formula	symmetry	system	experiment	method	remark	result
Na2 O5 Pb1 Si1	P4/nmm	-	-	PET-MAD, harmonic (on a structure that the potential relaxed and DFT didn't)	-	minimum optical mode frequency at Γ from a machine-learning force field (MLFF, imaginary modes negative) 77 1/cm; highest Γ-point phonon frequency without LO-TO splitting (machine-learning potential) 974 1/cm; MLIP-predicted frequency of the softest cell-doubling mode (negative for an unstable mode) 60 1/cm; MLIP minimum phonon frequency ω_min (negative if imaginary, otherwise 0) 0 1/cm; maximum phonon frequency (machine-learning potential) 988 1/cm; average vibrational frequency calculated with a machine-learned force field 369 1/cm
Mn2CoSn2	Ibam	-	-	r²SCAN	-	ΔH_f 0.01 eV per atom
Al1 Cr1 S4 Y1	I-4	-	-	r²SCAN+rVV10	-	computed E_g^dir 1.28 eV
Ag5Cu3S4	C2/m	-	-	r²SCANh	-	ΔH_f -0.21 eV per atom
Al1 Ba2 O6 Sb1	P-3m1	-	-	r²SCANh	-	computed E_g^dir 5.22 eV; density 5.85 g/cc; energy above the lowest-energy combination of other phases 98 meV/atom
copper manganese arsenide	Pnma	-	-	r²SCAN	-	ΔH_f -0.25 eV per atom
Cr1 I6 W1	R3	-	-	r²SCAN+rVV10	-	ΔH_f -0.35 eV per atom
LuVO3	Pnma	-	-	HSE	-	density 8.32 g/cc
Ga9 Ge1 La4	Amm2	-	-	r²SCAN	-	volume 22.4 Å³ per atom
PtAu2I4	I4/m	-	-	r²SCAN+D4	-	density 6.51 g/cc
Cl3 Fe1 Li1	Amm2	-	-	r²SCAN+U	-	maximum on-site magnetic moment 3.60 Bohr magnetons; μ_0M 0.23 T; energy of the lowest non-ferromagnetic order relative to the ferromagnetic state -10 meV per magnetic atom
AuCd	I213	-	AuCd (phase not stated): formation enthalpy = -9.28 kcal/mol (298.15 K)	r²SCAN	-	ΔH_f -0.21 eV per atom
lithium antimonate	R-3	-	-	optB86b-vdW	-	ΔH_f -1.77 eV per atom
Be4 C3 Nb1	R-3m	-	-	r²SCAN	metallic, and in good metals electrons carry most of the heat	Debye average elastic wave velocity (v_m) 7.98 km s⁻¹; highest acoustic velocity v_max over all propagation directions 11.36 km s⁻¹; minimum acoustic velocity v_min over all propagation directions 6.91 km s⁻¹; polycrystalline acoustic impedance 48.4 MRayl; κ_min (Cahill, 300 K) 1.88 W m⁻¹ K⁻¹
Ba4ScWReO12	R3m	-	-	r²SCAN	-	computed E_g^dir 2.36 eV
Co2 F1 Fe1 O3	Ima2	element: Co	-	PBEsol+U+V	-	average linear-response Hubbard U 7.43 eV; average intersite interaction V with the ligands from linear-response theory 0.91 eV; d character of the VBM (PBEsol+U+V) 20 %
silver diphosphide	P2_1/c	-	volume = 18.76 Å³/atom (diffraction)	HSE	-	volume 19.0 Å³ per atom
bismuth triborate	C2	-	band gap = 4.55 eV (single crystal)	an optimally tuned hybrid with spin-orbit coupling	-	computed VBM–CBM gap 5.83 eV
YNp2CN2	P4/nmm	-	-	r²SCAN	-	volume 15.3 Å³ per atom
Cu4 Ni1 Zr1	F-43m	-	-	r²SCAN	-	ΔH_f -0.16 eV per atom
HfICl	C2/m	-	-	r²SCAN+rVV10	-	density 7.17 g/cc; energy above the lowest-energy combination of other phases 83 meV/atom; cohesive energy E_c 4.48 eV per atom
europium(II) metasilicate	P2_12_12_1	-	-	r²SCAN	-	bulk modulus B_0 63 GPa
Cs1 K1 Na1 Sb1	F-43m	-	-	HSEsol	-	computed E_g^dir 1.54 eV; density 3.75 g/cc; energy above the lowest-energy combination of other phases 33 meV/atom
Dy2ReOsB4	Pmn21	-	-	GGA-PBE	-	density 12.27 g/cc; energy above the lowest-energy combination of other phases 7 meV/atom; total density of states (TDOS) at E_F 0.53 per eV per atom
C1 Ta2 W1	P-3m1	-	-	GGA-PBE	-	density 15.79 g/cc; cohesive energy E_c 8.26 eV per atom; total density of states (TDOS) at E_F 0.76 per eV per atom
Be4 Ni5 P1	C2/m	-	-	r²SCAN	-	volume 9.1 Å³ per atom
Ge4 Mg1 Na2 Sn1	I-42d	-	-	r²SCAN	-	ΔH_f -0.15 eV per atom
LiTiPtGa	F-43m	-	-	HSE	-	computed VBM–CBM gap 1.76 eV
Ge1 Rh2 V1	I4/mmm	-	-	GGA-PBE	-	maximum on-site magnetic moment 0.95 Bohr magnetons; μ_0M 0.23 T; absolute spin polarisation at the Fermi level 76 %; energy of the lowest non-ferromagnetic order relative to the ferromagnetic state 11.4 meV per magnetic atom
B2 C1 Th1	R-3m	-	-	r²SCAN	-	shear modulus 129 GPa; Young's modulus 314 GPa
ilmenite-type nickel titanate	-	-	-	r²SCAN	-	shear modulus 91 GPa; Young's modulus 239 GPa
F7 Rb2 Ta1	Pmmn	-	-	r²SCAN	-	magnetic moment per atom 0.00 μB per atom